DFT results

compound & symmetry & case & functional & computed lowest direct band-gap energy E$_{dir}$ [eV] & observed \\
\hline
zinc-blende aluminum phosphide & F-43m, cubic & uniaxial strain ∥ [001]: +0.8% & GW (G₀W₀@PBE) & 4.174 & unstrained AlP (zincblende, F-43m): smallest direct gap 3.63 eV (at zone centre, extrapolated to 0 K) \\
rutile tin dioxide & P4$_{2}$/mnm, tetragonal & -4.5% biaxial (001) strain at constant perpendicular cell length & r2SCAN+D3(BJ) & 2.862 & unstrained SnO2 (tetragonal, P42/mnm): band gap 3.6 eV \\
InAl$_{2}$PAs$_{2}$ & P3m1, trigonal & - & HSE06@PBE & 1.704 & - \\
B2AsSb & P-4m2 & +2% biaxial strain in the (100) plane & HSE06@PBE & 1.277 & - \\
Ga2AlN3 & P3m1 & - & GLLB-SC & 3.840 & Ga2AlN3 (alloy, P63mc): band gap 4.09 eV (film, photoluminescence peak) \\
TiPtSn & F-43m, cubic & in the unit cell of TiPtGe & HSE06 & 2.593 & - \\
cubic boron arsenide & F-43m, cubic & -2.4% (001) biaxial strain & PBE0@PBE & 4.572 & unstrained BAs (zinc blende, F-43m): smallest direct gap 4.12 eV (300 K, spectroscopic ellipsometry) \\
Ga2InN3 & I-4m2 & - & PBEsol & 0.684 & - \\
Li2O & Fm-3m & - & PBE & 5.254 & - \\
half-Heusler titanium cobalt antimonide & - & under 4 GPa & r²SCAN & 1.972 & - \\
antifluorite lithium telluride & Fm-3m, cubic & under 3 GPa & GW (G₀W₀@PBE) & 4.988 & - \\
half-Heusler lithium zinc arsenide & F-43m, cubic & -1% (001) biaxial strain & PBEsol & 0.715 & unstrained LiZnAs (F-43m): band gap 1.51 eV (300 K, optical absorption edge) \\
CaZn$_{2}$P$_{2}$ & P-3m1, trigonal & uniaxial strain ∥ [0001]: -2% & HSE06@PBE & 1.706 & - \\
KScO2 & R-3m & - & LDA & 4.034 & - \\
cubic gallium arsenide & - & under 4 GPa & PBE & 0.572 & GaAs (F-43m) at ambient pressure: band gap 1.43 eV (bulk) \\
rhombohedral BaTiO3 & R3m & at 7.5 GPa & HSE06 & 3.443 & BaTiO3 (tetragonal, P4mm) at ambient pressure: smallest direct gap 3.13 eV (single crystal, 298 K, from k^2 extrapolation, optical absorption edge) \\